DFT results

Task: estimate the r2SCAN+D3(BJ) result for a Sb dopant on a Te site in monoclinic Cu2Al2S3Te (#5) (1 out of 4).
Answer: total magnetic moment per cell 1 μ_B and max. atomic spin moment ms 0.199 μ_B

Task: estimate the PBEsol result for a neutral vacancy on the Rh sublattice (12-fold site) in monoclinic Ti5MnRh6 (#10) (24-atom supercell).
Answer: near-Fermi-level density of states (DOS, window half-width ≈ 0.4 eV) 0.929 states/eV per atom, degree of spin polarisation around EF -11.40 %, total magnetic moment per cell 7.012 μ_B and max. atomic spin moment ms 3.500 μ_B

Q: What does r2SCAN give for C substituting for N (site 7 of 8) in InGaAl2N4 (P3m1) (1 in 24) (remark: doubtful: the moment doesn't fit the electron count, so bands are partly filled on this k-mesh)?
A: The total magnetic moment per cell is 0.750 μ_B and the max. atomic spin moment ms is 0.291 μ_B.

Q: What does r2SCAN give for cubic MnRhCoSi (#216)?
A: The magnetic moment is 1.25 Bohr magnetons per atom.

Task: estimate the PBEsol result for the (100) surface of In5Al (Cmmm) (10.1 Å film) (remark: doubtful).
Answer: work function Φ 3.88 eV

Task: estimate the r2SCAN+rVV10 result for a S dopant on a N site in tetragonal ZnHfN2 (#122) (1 out of 16).
Answer: energy of substitution 1.34 eV

Q: What does MS1 give for orthorhombic ordered W0.5Mo0.5Te2 (#35)?
A: The calculated electronic band gap is 1.05 eV.

Task: estimate the r2SCAN+rVV10 result for Cr4AgZnTe5Se3 (Cm).
Answer: magnetic moment 0.83 Bohr magnetons per atom

Task: estimate the WC result for the (110) orthorhombic Ti3AlO surface (#63) (film 11.6 angstroms in thickness).
Answer: near-Fermi-level density of states (DOS, window half-width ≈ 0.2 eV) 0.849 states/eV per atom

Task: estimate the PET-MAD-S 1.6 (machine-learned potential) result for an Y dopant on a Sc site (site 4 of 4) in monoclinic Sc4GaAl3N8 (#8) (1 out of 8).
Answer: energy of substitution 0.82 eV

Task: estimate the AM05 result for Au substituting for Cd (site 4 of 7) in Cd7Se2Te5 (R3m) (1 in 21) (remark: doubtful: the moment doesn't fit the electron count, so bands are partly filled on this k-mesh).
Answer: total magnetic moment per cell 0.554 μ_B and max. atomic spin moment ms 0.117 μ_B

Q: What does LDA give for the (100) orthorhombic ScTi2N2 surface (#71) (film 9.3 angstroms in thickness)?
A: The near-Fermi-level density of states (DOS, window half-width ≈ 0.2 eV) is 0.791 states/eV per atom.

Q: What does HSE06+D3 give for trigonal ordered SnTe0.25S1.75 (#156)?
A: The lattice constant a is 7.404 Å, the c-axis lattice parameter is 6.288 Å, the theoretical density is 4.600 g/cm^3, the average nearest-neighbor distance is 2.589 Å and the average interlayer spacing is 6.288 Å.

Task: estimate the PBEsol result for YSc6InSiN7 (P-1) (middle pair).
Answer: pair interaction energy (negative = attractive) -0.472 eV

Task: estimate the HSE06 result for a neutral vacancy on the Y sublattice in hexagonal Mg3Y3AgCuZn (#174) (27-atom supercell, referenced to the pure elements) (remark: doubtful: it includes the strain energy of another functional's geometry).
Answer: E_form 2.55 eV

Q: What does PBEsol give for Sr4Zn (I4/m)?
A: The near-Fermi-level density of states (DOS, window half-width ≈ 0.2 eV) is 1.218 states/eV per atom.

Q: What does MVS give for the (001) cubic Nb3Al2C surface (#213) (film 3.5 angstroms in thickness) (remark: doubtful)?
A: The work function Φ is 3.90 eV.

Task: estimate the BEEF-vdW result for B20 PtAl (#198).
Answer: near-Fermi-level density of states (DOS, window half-width ≈ 0.4 eV) 0.242 states/eV per atom

Q: What does r2SCAN+D3(BJ)-ATM+SOC give for a sheet of SiSbSe3 (R-3) (1 layer)?
A: The valence band maximum below the vacuum level is 5.56 eV.

Q: What does PET-MAD-S 1.6 (machine-learned potential) give for tetragonal HfTaSe (#129) (remark: doubtful: it includes the strain energy of another functional's geometry)?
A: The formation energy is -0.86 eV/atom.

Task: estimate the HSE03 result for cubic K2HfTaO6 (#225).
Answer: near-Fermi-level density of states (DOS, window half-width ≈ 0.4 eV) 0.426 states/eV per atom

Q: What does HSE06 give for perovskite NaFeF3?
A: The max. atomic spin moment ms is 3.595 μ_B.
In experiments on NaFeF3 (Pnma), the ordered moment is 4.25 μB (for Fe, at 2 K, by neutron diffraction, on a powder).

Task: estimate the LDA result for a Fe dopant on a Ni site in tetragonal NiAgAl2 (#123) (1 out of 8) (remark: doubtful).
Answer: total magnetic moment per cell 0.667 μ_B

Task: estimate the HSE06 result for the (11-20) rhombohedral CsBrF6 surface (#166) (film 8.6 angstroms in thickness).
Answer: calculated smallest direct gap 4.660 eV

Q: What does PBEsol give for a neutral N interstitial in rhombohedral YScN2 (#160) (48-atom supercell) (remark: doubtful: it relaxed to a cell whose proportions differ from the given one's by over 8%)?
A: The total magnetic moment per cell is 1 μ_B and the max. atomic spin moment ms is 0.136 μ_B.

Task: estimate the r2SCAN result for hexagonal ErAuSn (#186).
Answer: average volume per atom 23.3 Å3/atom
In the lab, ErAuSn (F-43m) shows a volume of 24.02 Å³/atom (diffraction).

Task: estimate the PET-MAD-S 1.6 (machine-learned potential) result for monoclinic Lu4AlGa3C4 (#8).
Answer: average volume per atom 14.9 Å3/atom

Q: What does r2SCAN+D4 give for a neutral vacancy on the S sublattice in orthorhombic Cs2Zn3S4 (#72) (36-atom supercell, referenced to the pure elements) (remark: doubtful: it includes the strain energy of another functional's geometry)?
A: The E_form is 3.70 eV.

Q: What does optPBE-vdW give for the (11-20) hexagonal CsNiBr3 surface (#194) (film 14.8 angstroms in thickness)?
A: The max. atomic spin moment ms is 1.379 μ_B.

Q: What does r2SCAN+SOC give for trigonal HfZrTaS6 (#149) (remark: doubtful: it includes the strain energy of another functional's geometry)?
A: The formation energy is -1.58 eV/atom.

Q: What does HSE06 give for orthorhombic HfGa3 (#69)?
A: The near-Fermi-level density of states (DOS, window half-width ≈ 0.4 eV) is 0.213 states/eV per atom.

Task: estimate the PBEsol result for the (001) surface of CuTeSe (P213) (6.3 Å film).
Answer: near-Fermi-level density of states (DOS, window half-width ≈ 0.2 eV) 0.748 states/eV per atom